tetragonal ordered MgZr0.5Ti0.5O3 (I4mm, No. 107) (at 5 GPa) was studied in LDA, where its V/N equals 12 Å³ per atom.

cubic GeZrO3 (Pm-3m, No. 221) was studied in GGA-PBE, where its V/N equals 14 Å³ per atom.

tetragonal ordered Sn0.5Ge0.25Si0.25 (P-4m2, No. 115) was studied in vdW-DF2, where its V/N equals 32 Å³ per atom.

Within GGA-PBEsol, monoclinic Hg2ZnTe3 (C2, No. 5) (-1% biaxial strain in the (100) plane) is found to have a V/N of 28 Å³ per atom.

In6GaP2As5 (R3m) was studied in PET-MAD-S 1.6 (machine-learned potential), where its V/N equals 27 Å³ per atom.

Within MACE-MPA-0 (machine-learned potential), monoclinic ordered Hf1.5Zr0.5CN (Pm, No. 6) is found to have a V/N of 12 Å³ per atom.

tetragonal Mn6RuPtN2 (P4/mmm, No. 123) (-0.75% biaxial strain in the (001) plane) was studied in GGA-PBEsol (remark: doubtful), where its V/N equals 11 Å³ per atom.

hexagonal CrMoCN (P-6m2, No. 187) was studied in PET-MAD-S 1.6 (machine-learned potential), where its V/N equals 9 Å³ per atom.

monoclinic ordered Sc0.4In0.2Al0.4N (C2/m, No. 12) was studied in rev-vdW-DF2, where its V/N equals 11 Å³ per atom.

Within CHGNet 0.3.0 (machine-learned potential), BaSrTi2O6 (Pmm2) (+1.5% uniaxial strain along [100]) is found to have a V/N of 13 Å³ per atom.

HP3-silicon disulfide was studied in GGA-PBE, where its V/N equals 23 Å³ per atom. Experimentally, SiS2 (I-42d) has a volume of 21.34 Å³/atom (diffraction).

trigonal ordered Cd0.25Zn0.75S (P3m1, No. 156) (+2.4% uniaxial strain along [1-100]) was studied in PET-OMat-S (machine-learned potential), where its V/N equals 22 Å³ per atom.